VOBr (Pmmn): theory against experiment

### Volume
| source | value | notes |
|---|---|---|
| DFT (PBE) | 20.51 Å³/atom | calculated |
| rVV10 | 18.15 Å³/atom | calculated |
| r2SCAN+rVV10 | 17.89 Å³/atom | calculated |
| PBE+D3(BJ) | 17.7 Å³/atom | calculated |
| r2SCAN+D3(BJ) | 17.95 Å³/atom | calculated |
| r2SCAN+D3(BJ)-ATM | 18.11 Å³/atom | calculated |
| r2SCAN+U+rVV10 | 18.03 Å³/atom | calculated |
| r2SCAN+U | 18.8 Å³/atom | calculated |
| DFT (r2SCAN) | 18.65 Å³/atom | calculated |
| measured | 17.92 Å³/atom | diffraction |

### Density
| source | value | notes |
|---|---|---|
| r2SCAN+rVV10 | 4.54 g/cm³ | calculated |
| DFT (r2SCAN) | 4.36 g/cm³ | calculated |
| DFT (PBE) | 3.96 g/cm³ | calculated |
| PBE+D3(BJ) | 4.59 g/cm³ | calculated |
| r2SCAN+U | 4.32 g/cm³ | calculated |
| r2SCAN+D3(BJ) | 4.527 g/cm³ | calculated |
| r2SCAN+U+rVV10 | 4.51 g/cm³ | calculated |
| measured | 4.53 g/cm³ | X-ray density |